Computed values

Q: What does hybrid DFT (HSE06) give for Hg₂PbSeTe₂ (P3m1) (remark: doubtful: it includes the strain energy of another functional's geometry)?
A: The formation energy from the elements is -0.21 eV per atom.

Task: estimate the DFT (PBEsol) result for Mg4RhNi (I422).
Answer: C33 121.6 GPa, C44 33.21 GPa, ν_VRH 0.296, polycrystalline longitudinal elastic wave velocity vl 5.199 km s⁻¹, shear sound speed (polycrystalline) 2.801 km s⁻¹ and elastic Debye temperature θD 358.6 K

Q: What does hybrid DFT (HSE06) give for CoFeRe (P3m1) (remark: doubtful)?
A: The mean atomic volume is 13.3 Å³ per atom.

Task: estimate the PET-MAD-S 1.6 (machine-learned potential) result for ZrCuY₃S₇ (P6₃mc).
Answer: G_Hill 16.18 GPa, Young's modulus E in the Hill approximation 45.04 GPa, ν_VRH 0.392, polycrystalline longitudinal elastic wave velocity vl 4.678 km s⁻¹, shear sound speed (polycrystalline) 1.971 km s⁻¹ and elastic Debye temperature θD 238.8 K

Task: estimate the SCAN+rVV10 result for Zn₂Cd₂BeSe₅ (Imm2).
Answer: conduction-band effective mass 0.13 m_e

Q: What does HSE06+D3(BJ) give for Al₂Te₅ (Cc) (with the lattice vectors of In₂Te₅)?
A: The calculated band-gap energy is 1.29 eV.

Task: estimate the PET-OMAD-S (machine-learned potential) result for rock-salt CaO (Fm-3m) (-3% biaxial strain in the (111) plane).
Answer: mean atomic volume 13.0 Å³ per atom
In experiments on unstrained CaO (Fm-3m), the volume is 13.91 Å³/atom (diffraction).

Task: estimate the PBEsol+D3(BJ) result for Cs₂Mg₂SbBi (P4mm) (remark: doubtful: it includes the strain energy of another functional's geometry).
Answer: formation energy from the elements -0.57 eV per atom

Q: What does PET-MAD-S 1.6 (machine-learned potential) give for Cu₃YSi₂ (Cmmm)?
A: The formation energy from the elements is -0.43 eV per atom.

Q: What does PET-MAD-S 1.6 (machine-learned potential) give for Ga₂ZnRh₆Hf₃ (Immm)?
A: The ω_max(Γ) of the simulation cell is 202.8 cm-1.

Task: estimate the r2SCAN+rVV10 result for Ti₂HfS₂Se₄ (P3m1) (with the lattice vectors of HfSn₂S₂Se₄) (remark: without LO-TO splitting).
Answer: highest Γ-point phonon frequency 303 cm-1

Task: estimate the hybrid DFT (HSE06) result for K2NaAs (F-43m).
Answer: mean atomic volume 29.0 Å³ per atom

Q: What does DFT (PBEsol) give for SnVMg (P4/nmm) (at 4 gigapascals)?
A: The density of states N(E) averaged over approximately EF ± 0.2 eV is 0.575 states/eV per atom.

Q: What does HSEsol give for AgSO3 (P21/m) (remark: doubtful: this method may have relaxed the cell to another structure than the given one; without LO-TO splitting)?
A: The highest Γ-point phonon frequency is 1133 cm-1.

Task: estimate the LDA (VWN) result for InCuPt₂ (Fm3̄m) (remark: doubtful: it includes the strain energy of another functional's geometry).
Answer: energy relative to the I4/mmm phase 84.86 meV/atom

Q: What does DFT (PBEsol) give for Al₄Sb₃Se (Pmm2)?
A: The mean atomic volume is 22.2 Å³ per atom.

Q: What does DFT (PBEsol) give for RbNa2AgO2 (Pnnm)?
A: The mean atomic volume is 18.8 Å³ per atom.

Q: What does DFT (PBEsol) give for UCu₃O₄ (I4/mmm)?
A: The net magnetization is 0.13 μB per atom.

Task: estimate the hybrid DFT (HSE06) result for CdZn₂Te₃ (Cmc2₁).
Answer: mean atomic volume 31.0 Å³ per atom

Q: What does DFT (r2SCAN) give for W (Cccm)?
A: The density of states N(E) averaged over approximately EF ± 0.2 eV is 0.915 states/eV per atom.

Q: What does TM give for HgAg₂I₄ (P4̄2m)?
A: The formation energy from the elements is -0.35 eV per atom.

Q: What does DFT (LDA) give for InScSe₂ (R3m)?
A: The density of states N(E) averaged over approximately EF ± 0.2 eV is 0.063 states/eV per atom.

Q: What does hybrid DFT (HSE06) give for SrGeSn₂O₆ (Imm2)?
A: The theoretical density is 6.148 g/cc, the mean nearest-neighbor separation is 2.067 angstrom, the unit-cell parameter a is 5.681 angstrom, the b-axis lattice constant is 8.060 angstrom, the lattice parameter c is 5.824 angstrom and the Ge-site bond length averaged over the 5 nearest neighbours is 2.214 angstrom.

Q: What does PET-OMat-S+D3(BJ) (machine-learned potential) give for In₂Ga₃AsBi₄ (R3m) (remark: without LO-TO splitting)?
A: The highest Γ-point phonon frequency is 229 cm-1.

Q: What does hybrid DFT (HSE06) give for W5Mo (P-3m1)?
A: The calculated band-gap energy is 0.00 eV.

Q: What does hybrid DFT (HSE06) give for AuPt₂Hf (P4/mmm)?
A: The mean atomic volume is 16.8 Å³ per atom.

Task: estimate the DSH result for GaAl3P2Sb2 (P-4m2) (+2% uniaxial strain along [001]).
Answer: calculated band-gap energy 1.56 eV

Task: estimate the OFR2 result for ordered In₀.₅Ga₀.₅N (P2/m).
Answer: mean atomic volume 11.1 Å³ per atom

Task: estimate the DFT (LDA) result for Rh₂FeHf₃ (P4/mmm).
Answer: density of states N(E) averaged over approximately EF ± 0.2 eV 0.874 states/eV per atom, electron spin polarization in an energy window around EF 10.39 % and largest atomic spin magnetic moment 0.800 μB

Task: estimate the DFT (PBEsol) result for W3Ru (Pm-3n).
Answer: ν_VRH 0.313, polycrystalline longitudinal elastic wave velocity vl 5.382 km s⁻¹, shear sound speed (polycrystalline) 2.808 km s⁻¹ and elastic Debye temperature θD 376.9 K

Task: estimate the DFT (r2SCAN) result for Sn5GeSi3C (Cm) (at 1.5 GPa) (remark: without LO-TO splitting).
Answer: highest Γ-point phonon frequency 559 cm-1

Q: What does MS0 give for CaCuSiGe2 (I4mm) (remark: doubtful: it includes the strain energy of another functional's geometry)?
A: The formation energy from the elements is -0.25 eV per atom.